DFT results

With DFT (PBEsol), we obtain for Cr replacing Mn (Cr$_\text{Mn}$) in Ga4 Mn1 (space group #166) (1-in-6 replacement) a density of states within about 0.4 eV of the Fermi level of 0.379 states/eV per atom, a spin polarisation near the Fermi level of 2.56 %, a net spin moment of the cell of 0.665 μB and a largest spin moment on one atom of 0.959 μB.
With DFT (r2SCAN), we obtain for Sb replacing P (Sb$_\text{P}$) (site 2 of 5) in a sheet of As1 P5 (1-in-25 replacement) (remark: doubtful) an electron affinity of 4.1 eV.
Calculations on a neutral Mn antisite on the Mg site (Mn$_\text{Mg}$) (next to 12 Mg) in Bi1 Mg14 Mn1 (space group #187) (32-atom host supercell) with DFT (PBEsol) yield a density of states within about 0.4 eV of the Fermi level of 0.509 states/eV per atom, a spin polarisation near the Fermi level of -23.71 %, a net spin moment of the cell of 10.02 μB and a largest spin moment on one atom of 3.811 μB.
With DFT (r2SCAN), we obtain for Ga9 Sc2 Ti1 (space group #123) a density of states within about 0.4 eV of the Fermi level of 0.375 states/eV per atom.
Calculations on a neutral Se antisite on the Sb site (Se$_\text{Sb}$) (site 1 of 2) in Sb2 Se5 Sn1 (space group #1) (32-atom host supercell) with rVV10 yield a computed widest gap near the Fermi level of 0.669 eV and a computed gap between filled and empty levels of 0.000 eV.
Calculations on Ta replacing Nb (Ta$_\text{Nb}$) (site 3 of 3) in Nb5 V1 (space group #12) (1-in-20 replacement) with hybrid DFT (HSE06) yield a density of states within about 0.4 eV of the Fermi level of 1.169 states/eV per atom.
With hybrid DFT (HSE06), we obtain for Cd3 Mg1 S3 Se1 (space group #25) a computed band gap of 2.2 eV.
Calculations on Fe1 Na1 O8 Se2 (space group #12) with r2SCAN+rVV10 yield a largest spin moment on one atom of 4.069 μB.
Calculations on Au1 Ga3 Hf3(100) surface (space group #12) (slab thickness = 9.6 Å) with SCAN+rVV10 (remark: doubtful: it includes the strain energy of another functional's geometry) yield a surface energy of 2.1 J/m².
With DFT (r2SCAN), we obtain for a neutral Nb-on-Ta antisite in TaNb3W2C3 (space group P3m1) (36-atom cell) a density of states within about 0.4 eV of the Fermi level of 0.366 states/eV per atom.
With hybrid DFT (HSE06), we obtain for Li replacing In (Li$_\text{In}$) in CuAl2-type AgIn$_2$ (1-in-16 replacement) a substitution energy of -0.4 eV.
With rev-vdW-DF2, we obtain for S2 Sb2 Se1 (space group #160) a computed widest gap near the Fermi level of 0.321 eV and a computed gap between filled and empty levels of 0.321 eV. When S2 Sb2 Se1 (alloy, Pnma) is measured, the band gap is 1.42 eV (film, optical transmission).
Calculations on the neutral vanadium self-interstitial in Cs1 I3 V1 (space group #194) (pure-element reservoirs, 30-atom supercell) with hybrid DFT (HSE06) (remark: not the ground state) yield a formation energy of 3.1 eV.
With DFT (r2SCAN), we obtain for Ir replacing Zn (Ir$_\text{Zn}$) in cubic ZnS (1-in-16 replacement) a net spin moment of the cell of 3 μB and a largest spin moment on one atom of 1.746 μB.
Calculations on the (101) surface of YHf2Rh3 (space group P4/mmm) (9.2 Å film) with HISS yield a work function of 3.4 eV.
Calculations on the neutral Zr vacancy (V$_\text{Zr}$) in Al1 C1 Sc2 Zr1 (space group #123) (pure-element reservoirs, 30-atom supercell) with rMS-RPBEl (remark: doubtful: it includes the strain energy of another functional's geometry) yield a formation energy of 3.2 eV.
With DFT (PBEsol), we obtain for Zn substituting for Hg in CdHgS2 (space group Pna21) (1 in 8) a computed widest gap near the Fermi level of 0.410 eV and a computed gap between filled and empty levels of 0.410 eV.
Calculations on Pt replacing Co (Pt$_\text{Co}$) (next to 12 Co) in B6 Co21 Ge2 (space group #225) (1-in-21 replacement) with TM yield a density of states within about 0.4 eV of the Fermi level of 0.955 states/eV per atom, a spin polarisation near the Fermi level of -31.67 %, a net spin moment of the cell of 18.21 μB and a largest spin moment on one atom of 1.226 μB.
Calculations on a neutral Ti antisite on the Al site (Ti$_\text{Al}$) in γ-TiAl (space group #123) (Al-rich environment, 32 atoms per supercell) with PET-MAD-S 1.6 (machine-learned potential) yield a formation energy of 2.3 eV.
Calculations on Ti5Cu (space group Cmmm) with optB88-vdW (remark: doubtful: it includes the strain energy of another functional's geometry) yield a formation energy of 0.0 eV per atom.
With vdW-DF-cx, we obtain for Cr3 Mo4 (space group #65) a density of states within about 0.4 eV of the Fermi level of 1.001 states/eV per atom.
Calculations on C6 Mo2 Ti3 W1 (space group #12) with optB88-vdW yield a computed band gap of 0.0 eV.
Calculations on IrCo3Te8 (space group C2/m) with MS-PBEl (remark: doubtful: it includes the strain energy of another functional's geometry) yield a formation energy of -0.3 eV per atom.
With DFT-LDA, we obtain for the (110) surface of Hf5CN4 (space group C2/m) (9.1 Å film) (remark: doubtful: it includes the strain energy of another functional's geometry) a surface energy of 3.4 J/m².
With hybrid DFT (HSE06), we obtain for the neutral O vacancy (V$_\text{O}$) in Na2 O4 Pd3 (space group #71) (36-atom host supercell) a computed widest gap near the Fermi level of 1.551 eV and a computed gap between filled and empty levels of 1.551 eV.
With DFT (PBEsol), we obtain for Nb replacing Ta (Nb$_\text{Ta}$) in Cr1 Mo2 N2 Ta1 (space group #99) (1-in-4 replacement) a substitution energy of 0.0 eV.
With DFT (PBEsol), we obtain for Fe replacing Ni (Fe$_\text{Ni}$) (site 1 of 2) in Cu4 Ni2 Pt1 (space group #160) (doped with 25% iron) a lattice constant a of 2.581 Å, a lattice constant c of 43.16 Å, a mean distance from the doped site to its 12 nearest neighbours of 2.555 Å and a change in volume per atom of 0.678 %.
With hybrid DFT (HSE06), we obtain for the neutral Co vacancy (V$_\text{Co}$) in Co4 Hf1 Sc1 (space group #216) (pure-element reservoirs, 24-atom supercell) (remark: doubtful: it includes the strain energy of another functional's geometry) a formation energy of -8.7 eV.
Calculations on S2 Se2 U1 Zr1 (space group #31) with DFT (PBEsol) yield a volume of 20 Å³ per atom.
With DFT (PBEsol), we obtain for Co6 Fe1 Ni5 (space group #71) a volume of 10 Å³ per atom.
Calculations on a slab cut parallel to the (100) plane of Ga3 Ta5 (slab thickness of about 10 Å) with MGGAC yield a density of states within about 0.2 eV of the Fermi level of 0.695 states/eV per atom.
With hybrid DFT (HSE06), we obtain for Ge replacing Ti (Ge$_\text{Ti}$) in Pt1 Ti3 (space group #223) (1-in-24 replacement) a substitution energy of -0.3 eV.